C12H10Br2O6 (P21/c): theory against experiment

Volume: calculated: r2SCAN+rVV10 11.28 Å³/atom | experiment: 11.84 Å³/atom (150 K, diffraction)